Within HSE06, ordered MoSe0.5S1.5 (Pnma) is found to have a calculated band gap of 1.6 eV. As measured, MoSe0.5S1.5 (alloy, P63/mmc) has an optical gap of 1.79 eV (1 layer, photoluminescence).

Within DD-RSH-CAM with spin-orbit coupling, LuSn2NbO6 (R3) is found to have a calculated band gap of 3.3 eV.

Within HSE06, rock-salt BaO (Fm-3m) is found to have a calculated band gap of 3.3 eV. Experimentally, it has a band gap of 4.2 eV (single crystal).

Na2MoO4 (R-3) was studied in HSE06, where its calculated band gap equals 6.2 eV. Experimentally, Na2MoO4 (Fd-3m) has an optical gap of 4.57 eV (absorption edge from [F(R)hv]^2 plot, UV-Vis diffuse reflectance).

Within DD-r2SCANH with spin-orbit coupling, KNaAc2N4H4 (Cm) is found to have a calculated band gap of 3.5 eV.

Within HSE06, Sr2CaGa2S5F2 (I-4m2) is found to have a calculated band gap of 0.2 eV.

BiSiSe3 (R-3) was studied in r2SCAN+rVV10, where its calculated band gap equals 1.0 eV.

Within HSE06, GdSc22CrTe12Se24 (Pm) is found to have a calculated band gap of 1.2 eV.

LuNi2O5 (Pbam) was studied in r2SCAN+U, where its calculated band gap equals 1.0 eV.

Within HSEsol, Sr4Ti3GeO12 (P4/m) is found to have a calculated band gap of 3.5 eV.

LiSr2Mg2AlN4 (P2_1/m) was studied in HSE06, where its calculated band gap equals 3.2 eV.

BaTh2N3 (C2/m) was studied in r2SCAN, where its calculated band gap equals 0.0 eV.

Ca3Pb4S7 (R3) was studied in HSE06, where its calculated band gap equals 2.3 eV.

Sr23CePoTe7O48 (P-1) was studied in r2SCANh, where its calculated band gap equals 3.6 eV.

Within HSE06, CdBeSe2 (Pna21) is found to have a calculated band gap of 2.9 eV.

Within r2SCAN+rVV10, BaMg3CdTe5 (P2_13) is found to have a calculated band gap of 2.4 eV.

SrGe3SiO9 (P321) was studied in HSE06, where its calculated band gap equals 5.4 eV.

Within HSE06, Na8SiO6 (P63cm) is found to have a calculated band gap of 3.5 eV.

KBiO3 (P6_322) was studied in HSE06, where its calculated band gap equals 2.7 eV. In experiments on KBiO3 (phase not stated), the band gap is 2.04 eV.

YMgB5O10 (P21/c) was studied in HSE06, where its calculated band gap equals 8.0 eV.

GdAg24AlRh6F48 (P1) was studied in r2SCAN, where its calculated band gap equals 1.2 eV.

Within HSE06, Ba6Ti3Te2O18 (Imm2) is found to have a calculated band gap of 4.4 eV.

Within HSE06, HfTe4 (Cccm) is found to have a calculated band gap of 0.3 eV.

KGaAs4 (Pnma) was studied in HSE06, where its calculated band gap equals 0.9 eV.

Within r2SCAN+rVV10, CsSiF5 (C2) is found to have a calculated band gap of 6.6 eV.

La4Ti3O12 (P2_1/c) was studied in r2SCANh, where its calculated band gap equals 4.2 eV. Experimentally, La4Ti3O12 (R-3) has a band gap of 3.9 eV (powder, diffuse reflectance).

Within vdW-DF3-opt2, Li2(NH3)2Te (P-3m1) is found to have a calculated band gap of 0.8 eV.

Within r2SCAN, Nb2CuZn2Al (Cmcm) is found to have a calculated band gap of 0.0 eV.

Within r2SCAN, RuTeSe (P2_13) is found to have a calculated band gap of 0.6 eV.

Within r2SCANh, ZnBe3Se4 (Cm) (NSP calculation) is found to have a calculated band gap of 3.6 eV.

CuBe2GaTe4 (I-42m) was studied in an optimally tuned hybrid with spin-orbit coupling, where its calculated band gap equals 1.5 eV.

Within r2SCAN, NiRu (Pmmn) is found to have a calculated band gap of 0.0 eV.